crystal & symmetry & system & theory & remark & highest-frequency Γ mode without LO–TO splitting [cm-1] & observed \\
\hline
BaHgSbH & P4/nmm & using the BaHgAsH cell parameters & PBEsol & without LO-TO splitting & 798 & - \\
Hf3ZrN & Pm-3m & - & PBEsol & without LO-TO splitting & 501 & - \\
In$_2$SnPb intermetallic & I$\bar{4}$m2 & - & r²SCAN & without LO-TO splitting & 97 & - \\
MnP-type VS & - & - & CHGNet 0.3.0 (machine-learned potential) & without LO-TO splitting & 418 & - \\
Ta$_4$Nb$_3$ intermetallic & I4/mmm & - & PET-OMat-S (machine-learned potential) & without LO-TO splitting & 188 & - \\
YCd2SbO6 & R3 & +1.5% shear strain between [0001] and [11-20] & MACE-MPA-0 (machine-learned potential) & without LO-TO splitting & 669 & - \\
Pt$_2$CuAl intermetallic & P4/mmm & - & PBEsol & without LO-TO splitting & 263 & - \\
MgAl2Te4 & I422 & - & PBEsol & without LO-TO splitting & 339 & - \\
NiAl$_3$ intermetallic & C2/m & +2% [100] uniaxial strain & MEAM (force field) & without LO-TO splitting & 403 & - \\
RbCdBiI6 & P312 & at 4.5 GPa & PBEsol & without LO-TO splitting & 152 & - \\
Pd$_2$NiIn$_4$ intermetallic & R$\bar{3}$m & using the Pd$_2$NiSn$_4$ cell parameters & MACE-MPA-0 (machine-learned potential) & without LO-TO splitting & 179 & - \\
MgScIrPt intermetallic & F$\bar{4}$3m & - & PBEsol & without LO-TO splitting & 311 & - \\
ZrTaC & R3m & - & SevenNet-l3i5 (machine-learned potential) & without LO-TO splitting & 548 & - \\
GeV$_2$C$_2$Sn & P3m1 & using the GeSi$_2$C$_2$Sn cell parameters & PET-OMat-S (machine-learned potential) & without LO-TO splitting & 637 & - \\
scheelite-type CaMoO$_4$ & I4$_1$/a & -0.5% equibiaxial strain in (110) & MACE-MPA-0 (machine-learned potential) & without LO-TO splitting & 836 & unstrained CaMoO4 (I41/a): highest zone-centre phonon = 877 cm⁻¹ (Raman spectroscopy) \\
Cs$_2$K$_2$OI$_2$ & I4/mmm & - & SevenNet-l3i5 (machine-learned potential) & without LO-TO splitting & 234 & - \\